Within a hybrid's calculation of manganese's light (HSE06 ΔSCF on r²SCAN+U's structure, scaled to measurement), rhombohedral ZnMgSiO₄ (R-3) is found to have a luminescence energy of divalent manganese of 2.37 eV.

Within HSE06+D3, CaIn2Se4 (R-3m) is found to have a total magnetic moment per atom of 0.0 μB/atom.

Within DFT (r2SCAN), a neutral Ni vacancy in NiPd3Si4 (P21/m) is found to have a vacancy-induced change in total magnetic moment of 0.00 μB.

Within DFT (r2SCAN), tetragonal HgPdTi₂ (P4/nmm) is found to have a volumetric mass density of 9.66 g/cm³, an E_compound − E_competing phases of 39 meV atom⁻¹, an E_coh of 3.79 eV per atom and a DOS at EF of 0.64 per eV per atom.

Within DFT (r2SCAN), orthorhombic Ni₄CsAs₂ (Cmmm) is found to have a volumetric mass density of 6.63 g/cm³, an E_compound − E_competing phases of 59 meV atom⁻¹, an E_coh of 3.86 eV per atom and a DOS at EF of 0.53 per eV per atom.

As measured, MoGe2 (phase not stated) has a band gap of 0 eV (metallic, no gap). Within DFT (r2SCAN), orthorhombic MoGe₂ is found to have a computed band gap Eg of 0.0 eV.

Within DFT (r2SCAN), rhombohedral TiMg₄Ge₃O₁₂ (R-3) is found to have an atomic volume of 10 Å^3/atom.

Zn on the Ga site in triclinic GaC₂H₆TeBr (P1) was studied in r²SCAN+rVV10, against HSE06's band edges, where its EA − EV equals 0.40 eV, its min(ET − EV, EC − ET) for the deepest defect level equals 0.40 eV, its acceptor-related emission peak energy equals 2.07 eV and its classical capture barrier equals 4.23 eV.

Within the study of a defect (r²SCAN, against HSE06's band edges), a Ru interstitial in tetragonal AlLaSrGeO₆ (P4/nmm) is found to have a defect formation energy for a midgap Fermi level, minimized over the allowed atomic chemical potentials of 7.86 eV and a Ru_i formation energy (EF at midgap, elemental Ru reference) of 7.86 eV.

Within DFT (r2SCAN), Hf2Zr6C7 (Fm-3m) is found to have an atomic volume of 14 Å^3/atom.

monoclinic K₂SH₂Se (Pm) was studied in r²SCAN+rVV10, where its self-trapping energy EST of a hole equals 0.51 eV and its ε_STH − ε_VBM equals 2.07 eV.

Within HSEsol, monoclinic NbAl₆AgBa₁₆Sb₈S₄₀ (Cm) is found to have a formation energy from the elements of -1.5 eV per atom.

Within DFT (r2SCAN), trigonal Bi₂TeO₆ (P321) is found to have a shear modulus of 20 GPa and an E-modulus of 55 GPa.

Within DFT (r2SCAN), the (221) face of tetragonal AlGaAc₂O₆ (P4/mmm) is found to have a specific surface energy of 1.6 J m⁻².

Within DFT (r2SCAN), trigonal Cu₄NiGe (P-3m1) is found to have a total magnetic moment per atom of 0.0 μB/atom.

Within r²SCAN+U, rhombohedral Fe₂SiO₄ (R-3) is found to have a total magnetic moment per atom of 0.0 μB/atom.